DFT results

With r2SCAN, we obtain for MoRu2Ni2 [#107] a unit cell dimension a of 2.623 Å, a cell length c of 18.52 Å, a crystallographic density Dx of 10.83 g cm⁻³, an average nearest-neighbor distance ⟨dNN⟩ of 2.578 Å and a shortest nearest-neighbor distance of 2.555 Å.
Calculations on the point defect V_{Na}^0 in CsNa2CuO2 [#139] (30-atom cell) with r2SCAN yield an average outward displacement of the defect's nearest neighbors of 0.224 Å and a largest displacement magnitude among host-lattice atoms of 0.597 Å.
Calculations on a (110)-oriented Au surface [#12] (9.9 Å film) with HISS+SOC yield a density of states within about 0.4 eV of the Fermi energy of 0.266 states/eV per atom.
With MACE-MPA-0 (machine-learned potential), we obtain for a (001)-oriented CoS2Cl2 surface [#12] (20.9 Å film) a γ_surf of 0.18 J m⁻².
With rMS-RPBEl, we obtain for a (100)-oriented FrAsSe3 surface [#4] (19.8 Å film) an E_vac − E_CBM of 2.85 eV.
With PET-MAD-S 1.6 (machine-learned potential), we obtain for the point defect Lu_{Y} in Mg3Y2Cu [#166] (1 in 8) a ΔE_sub of 0.07 eV.
Calculations on the point defect V_{O}^0 in Sr2Fe2OS2F2 [#139] (36-atom cell) with r2SCAN yield a density of states within about 0.4 eV of the Fermi energy of 0.198 states/eV per atom, a spin polarisation near the Fermi level of -77.62 % and a maximum spin magnetic moment on a single atom of 3.498 μB.
With PBEsol, we obtain for Zr substituting for Sr in SrCaGe [P31m] (1 in 9) a ΔE_sub of 1.71 eV.
Calculations on the point defect V_{Sc}^0 in Mg7Sc [#139] (72-atom cell, Mg-rich) with PBEsol yield a formation enthalpy of 1.14 eV.
Calculations on O3-NaTiS2 [R-3m] with HSE06 yield a density of states within about 0.4 eV of the Fermi energy of 0.482 states/eV per atom.
Calculations on a (010)-oriented double perovskite Sr2YTaO6 surface (8.8 Å film) with HISS+SOC yield a theoretical bandgap of 5.51 eV. Experiment gives bulk Sr2YTaO6 (P21/c) an optical gap of 4.7 eV (at room temperature, from the onset of optical absorption).
With HSE06, we obtain for a (010)-oriented BaO3 surface [#41] (14.3 Å film) an average nearest-neighbor distance ⟨dNN⟩ of 1.735 Å, a z_max − z_min of the slab's atomic positions of 12.32 Å and a shortest nearest-neighbor distance of 1.420 Å.
With HSE06, we obtain for Mg4Zn3O7 [Imm2] a theoretical largest spacing between adjacent energy levels near the Fermi level of 4.107 eV and a theoretical HOMO-LUMO gap of 4.107 eV.
With PBEsol, we obtain for ZnCdGe2N4 [#7] a cell volume per atom of 12.2 Å³ per atom.
Calculations on CeNiB4 [I4/mmm] with HSE06 yield a density of states within about 0.4 eV of the Fermi energy of 0.403 states/eV per atom.
Calculations on FeCoNi4 [#25] with r2SCAN+rVV10 yield a magnetic moment of 1.27 Bohr magnetons per atom.
Calculations on ErSeO3Cl [#62] with HSEsol (remark: doubtful) yield a theoretical bandgap of 5.58 eV.
Calculations on a (101)-oriented scheelite-type LuVO4 surface [#88] (13.5 Å film) with AM05 yield an E_vac − E_CBM of 3.02 eV.
Calculations on V substituting for Sc in wolframite-type ScNbO4 [P2/c] (1 in 4) with PBEsol+DMFT yield a maximum dynamically screened moment of a d shell in the paramagnetic state of 1.938 μB and a largest unscreened (instantaneous) d-shell local moment of 2.142 μB.
Calculations on Cu substituting for Pd in CaMgPd2Ga2 [P-3m1] (1 in 12) with r2SCAN+SOC yield a density of states within about 0.4 eV of the Fermi energy of 0.399 states/eV per atom.
With r2SCAN, we obtain for the point defect H_{i}^0 in wurtzite CdTe (36-atom cell, Te-rich) (remark: doubtful) a formation enthalpy of 2.00 eV.
Calculations on the (110) surface of Zr2NbBi [P4/mmm] (12.9 Å film) with HSE06 yield a density of states within about 0.2 eV of the Fermi energy of 0.558 states/eV per atom.
With r2SCAN, we obtain for a (10-10)-oriented rhombohedral BaBiO3 surface (7.1 Å film) an average nearest-neighbor distance ⟨dNN⟩ of 2.179 Å, a z_max − z_min of the slab's atomic positions of 6.287 Å and a shortest nearest-neighbor distance of 2.014 Å.
Calculations on the point defect Se_{Br} in a sheet of CdMn2Br6 (1 in 24) with r2SCAN yield a unit cell dimension a of 6.753 Å, a thickness between the outermost atoms of 3.214 Å, an avg. dopant–NN distance (3 neighbors) of 2.568 Å and a relative change in area per atom of -0.825 %.